DFT results

MACE-MPA-0 (machine-learned potential) predicts that HfZr3Mo6Cr2 (space group R3m) has a volume of 17.4 Å^3/atom.

LAK gives IrIn2 (space group P4/mmm) a volume of 21.6 Å^3/atom.

Measurements on BaTiO3 (Amm2) find a volume of 12.85 Å³/atom (diffraction). r2SCAN predicts that barium titanate (space group Amm2) has a volume of 13.0 Å^3/atom.

PBEsol gives K4H3F (space group I4/mmm) a volume of 20.9 Å^3/atom.

MACE-MPA-0 (machine-learned potential) predicts that MgAg2TiS4 (space group I-4) has a volume of 23.5 Å^3/atom.

r2SCAN predicts that WPd3 (space group I4/mmm) (at 5 GPa) has a volume of 14.5 Å^3/atom.

rVV10 predicts that rucklidgeite (PbBi2Te4) (space group R-3m) has a volume of 36.1 Å^3/atom.

HSE06 gives Ba2AsTaO6 (space group Fm-3m) a volume of 14.2 Å^3/atom.

r2SCAN predicts that KAuC2 (space group P42/mmc) (+1.2% (001) biaxial strain) has a volume of 25.1 Å^3/atom.

r2SCAN gives Ge2C (space group Imm2) a volume of 15.0 Å^3/atom.

r2SCAN predicts that Ga5AlP4As2 (space group P3m1) has a volume of 21.4 Å^3/atom.

SG4 gives cobalt monosilicide (space group Pnma) (-1.2% (001) biaxial strain) a volume of 11.1 Å^3/atom.

optB88-vdW predicts that Rb2NaCaF6 (space group Fm-3m) (at 6 GPa) has a volume of 15.6 Å^3/atom.

Experimentally, V (Im-3m) has a volume of 13.85 Å³/atom (300 K, diffraction). vdW-DF3-opt2 gives body-centered cubic vanadium a volume of 13.1 Å^3/atom.

HISS gives CuYGe (space group P63mc) a volume of 19.1 Å^3/atom.

MACE-MPA-0 (machine-learned potential) gives Ge5Se6 (space group C2/m) a volume of 24.0 Å^3/atom.

PBEsol gives Sr2LaAgF8 (space group I4/mmm) a volume of 15.8 Å^3/atom.

PBE0 predicts that Rb2BiIO6 (space group Fm-3m) has a volume of 15.0 Å^3/atom.

In the lab, unstrained LuTaO4 (P2/c) shows a volume of 11.92 Å³/atom (diffraction). r2SCAN predicts that M-type LuTaO4 (space group C2/c) (-1% uniaxial strain along [001]) has a volume of 11.8 Å^3/atom.

Experiment gives KZn4P3 (R-3m) a volume of 20.19 Å³/atom (200 K, diffraction). r2SCAN predicts that KZn4P3 (space group R-3m) has a volume of 19.9 Å^3/atom.

HSE06 gives LuCoPO (space group P4/nmm) (+0.75% (001) biaxial strain) a volume of 13.9 Å^3/atom.

r2SCAN predicts that Sn3As4 (space group P-43m) has a volume of 28.1 Å^3/atom.

LDA gives VTa2 (space group I4/mmm) a volume of 15.7 Å^3/atom.

r2SCAN predicts that Cs4PdPtH4 (space group Cmmm) has a volume of 26.7 Å^3/atom.